crystal, symmetry, functional, remark, result, experiment
scheelite-type CaMoO4, I41/a, HSE06, -, computed minimum vertical gap between the valence and conduction bands 5.07 eV, "band gap 4.5 eV (tetragonal scheelite, single crystal, optical absorption)"
orthorhombic osmium diantimonide, No. 58, r2SCAN+D3, -, unit-cell parameter a 5.946 angstrom; cell parameter along the b axis 6.695 angstrom; cell parameter along the c axis 3.220 angstrom, "a = 5.941, b = 6.687, c = 3.211 Å (diffraction, on the paper's own axes)"
monoclinic CdCuO₆Se₂, No. 14, PBE, -, formation energy from the elements -0.83 eV/atom, -
orthorhombic BeSiN2, Pna21, AM05, -, unit-cell parameter a 4.975 angstrom; cell parameter along the b axis 5.745 angstrom; cell parameter along the c axis 4.675 angstrom, "a = 2.869, c = 4.668 Å (mean value; basic cell, superstructure ignored, on the paper's own axes)"
orthorhombic BaO₅Y₂Zn, No. 62, r²SCAN, "of the electrons alone, at long wavelengths", RI 2.04; birefringence 0.0205, -
magnetite (Fe3O4), Fd-3m, PBE, -, G_iso 54.6 GPa; E (polycrystalline average) 148 GPa; Poisson's ratio of a randomly oriented polycrystal 0.355; c11 232 GPa; c12 139 GPa; c13 139 GPa, "shear modulus 55.5 GPa (ultrasonic interferometry in a multi-anvil press), Young's modulus 230.3 GPa (magnetite, 298 K, average value), Poisson's ratio 0.26 (magnetite, isotropic mean value for mineral), C11 275 GPa (magnetite, spinel, single crystal, 298 K), C12 106 GPa (magnetite, single crystal, 298 K)"
α-PdTi, -, HSEsol, -, unit-cell parameter a 4.476 angstrom; cell parameter along the b axis 2.797 angstrom; cell parameter along the c axis 4.817 angstrom, "a = 4.55 Å (powder, X-ray diffraction, on the paper's own axes)"
cubic chromium monosilicide, No. 198, PBE, -, magnetic moment per atom 0.15 μ_B/atom, -